Computed values

| compound | symmetry | system | functional | remark | result | observed |
|---|---|---|---|---|---|---|
| Pb3S2Se | P21/m, No. 11 | - | HSE06 hybrid DFT | - | calculated bandgap energy 0.82 eV | - |
| Fe3CoNi3 | R3m, No. 160 | - | PBEsol+DMFT | - | maximum long-time d-shell magnetic moment in the paramagnetic phase 1.794 μ_B; maximum equal-time d-shell moment 2.373 μ_B | - |
| VSe5 | Cmcm, No. 63 | nanosheet, 2 layers | HSE12s | - | net magnetization 0.17 μB per atom | - |
| Sc2Cr2CSi2(100) surface | C2/m, No. 12 | 4.2 Å film | DFT (PBEsol) | - | mean distance to the closest neighbouring atom 2.142 Å; height difference between the highest and lowest nuclei in the film 3.358 Å; shortest nearest-neighbor distance 1.823 Å | - |
| CdHg3Zn4S8 | P3m1, No. 156 | Ga_Zn center (site 2 of 4), 1 in 12 | r2SCAN meta-GGA | - | cell parameter a 3.988 Å; c-axis length 26.50 Å; mean distance between the dopant and its 4 nearest neighbours 2.373 Å; relative change in volume per atom 1.128 % | - |
| BiSb3Si6S18 | P3 | - | HSE06 hybrid DFT | - | calculated bandgap energy 2.91 eV | - |
| alpha-B | R-3m, No. 166 | Ni_B center (7-fold site), 1 in 48 | r2SCAN meta-GGA | - | calculated widest band gap in the vicinity of the Fermi level 0.508 eV; calculated occupied-unoccupied gap 0.000 eV | undoped B (β-rhombohedral, R-3m): band gap 1.45 eV (indirect interband, 10B enriched, extrapolated to 0 K) |
| Y2Au2SiGe | Cm | - | r2SCAN meta-GGA | - | cell volume per atom 20.8 Å³ per atom | - |
| Ca2Ag3Ga4Al | P-4m2, No. 115 | - | r2SCAN meta-GGA | - | cell parameter a 4.142 Å; c-axis length 11.76 Å | - |
| Ca2Cr3O8(110) surface | C2/m, No. 12 | 15.3 Å film | DFT (PBEsol) | - | WF 4.11 eV | - |
| LiInI4O12 | - | Sn substituting for I (site 2 of 2) in a sheet, 1 in 8 | r2SCAN meta-GGA | doubtful | E_vac − E_VBM 7.27 eV | - |
| CdGeBr4 | C2/m | sheet, 2 layers | r2SCAN+rVV10 | - | conduction band minimum below the vacuum level 3.70 eV | - |
| Hf2Rh2Au(100) surface | P4/mbm, No. 127 | 7.4 Å film | HLE17 | - | WF 4.36 eV | - |
| CaAg2Zn2 | I4/mmm, No. 139 | - | DFT (PBEsol) | - | cell volume per atom 19.4 Å³ per atom | - |
| TiCo | Pm-3m, No. 221 | Li_Co center, 1 in 16 | DFT (PBEsol) | - | near-Fermi-level density of states (DOS, window half-width ≈ 0.4 eV) 1.115 states/eV per atom; DOS spin polarization near EF 13.30 %; maximum spin magnetic moment on a single atom 0.785 μ_B | - |
| VNi | P4/nmm | Co substituting for Ni, 1 in 16 | DFT (PBEsol) | - | near-Fermi-level density of states (DOS, window half-width ≈ 0.4 eV) 0.931 states/eV per atom | - |
| NiCo2S4 | I41/amd | - | DFT-LDA | - | near-Fermi-level density of states (DOS, window half-width ≈ 0.4 eV) 0.568 states/eV per atom | - |
| NbRuCoNi | Pmmm, No. 47 | - | DFT (PBEsol) | - | cell parameter a 3.656 Å; b-axis lattice constant 3.713 Å; c-axis length 3.724 Å | - |
| CsCrP2S7 | C2, No. 5 | As_S center (site 1 of 4), 1 in 28 | DFT (PBEsol) | - | calculated widest band gap in the vicinity of the Fermi level 0.643 eV; calculated occupied-unoccupied gap 0.224 eV | - |
| HfPt9Zn2 | P4/mmm | neutral Hf-on-Zn antisite, 24-atom cell | HISS | - | near-Fermi-level density of states (DOS, window half-width ≈ 0.4 eV) 0.448 states/eV per atom | - |
| body-centered cubic Au(311) surface | - | 6.4 Å film | HISS | - | WF 5.14 eV | Au (phase not stated): work function 5.1 eV (clean surface in vacuum) |
| Ga2Al5GeSb8 | P1, No. 1 | close pair | HSE06 hybrid DFT | doubtful: it includes the strain energy of another functional's geometry | defect–defect interaction energy (negative if attractive) -0.035 eV | - |
| CdHgSe2 | I-42d, No. 122 | As_Se center, 1 in 16 | HSE06 hybrid DFT | - | calculated widest band gap in the vicinity of the Fermi level 0.426 eV; calculated occupied-unoccupied gap 0.000 eV | - |
| Ga4AlN5 | Imm2, No. 44 | B_Ga center (site 2 of 2), 12.5% B | HISS | - | calculated widest band gap in the vicinity of the Fermi level 4.764 eV; calculated occupied-unoccupied gap 4.764 eV | Al0.2Ga0.8N (alloy, P63mc): band gap 3.81 eV (film, photoluminescence peak) |